1. Y2ScInN4 in Pmm2: HSE06 calculated smallest valence-to-conduction band gap at the same k-point 1.867 eV
2. Mg2SiO4 in P-3m1, No. 164, ε_[1-100] = -1.2%, uniaxial: PBEsol calculated smallest valence-to-conduction band gap at the same k-point 4.707 eV; vs experiment: unstrained Mg2SiO4 (forsterite, Pnma): band gap = 8.7 eV (300 K, normal-incidence specular reflectance)
3. Hg2Te2Se3S in Cm, +1.5% biaxial strain in the (001) plane, other dimensions held: rVV10 calculated smallest valence-to-conduction band gap at the same k-point 0.281 eV
4. ordered Mg0.2Hg0.8S in I-4m2, No. 119: HSE06 calculated smallest valence-to-conduction band gap at the same k-point 0.978 eV
5. Sn2PtS4Se2 in C2/m, +1% biaxial strain in the (100) plane, other dimensions held: GW (G0W0@HSE06) calculated smallest valence-to-conduction band gap at the same k-point 2.184 eV
6. Ag2SrGeCl6 in R3, No. 146: DD-r2SCANH calculated smallest valence-to-conduction band gap at the same k-point 5.763 eV
7. magnesium hafnium nitride (MgHfN2) in I-42d, No. 122: r2SCAN calculated smallest valence-to-conduction band gap at the same k-point 3.060 eV
8. lutetium aluminum tantalum oxide (LuAlTa2O8) in P2/m, No. 10: RS-DDH calculated smallest valence-to-conduction band gap at the same k-point 4.437 eV
9. gold aluminum sulfide (AuAlS2) in P2/c, No. 13, ε_[001] = +2.25%, uniaxial: HSE06 calculated smallest valence-to-conduction band gap at the same k-point 2.403 eV, strain-induced change in total energy 3.377 meV per atom, axial stress under uniaxial loading (tensile positive) 2.511 GPa
10. potassium sodium lithium selenide (K2NaLiSe2) in P-4m2, No. 115, using the K2NaLiS2 cell parameters: LC-ωPBE calculated smallest valence-to-conduction band gap at the same k-point 8.799 eV
11. WSSe in R3m, No. 160, (0001) plane strained biaxially by +1.5%, remaining dimensions unchanged: LDA calculated smallest valence-to-conduction band gap at the same k-point 1.661 eV; vs experiment: WSSe (alloy, P63/mmc): optical gap = 1.77 eV (1 layer, micro-photoluminescence peak)
12. potassium copper hydride (KCuH2) in C2/m, No. 12, +3% axial strain along [001] at fixed cross-section: optB88-vdW calculated smallest valence-to-conduction band gap at the same k-point 1.585 eV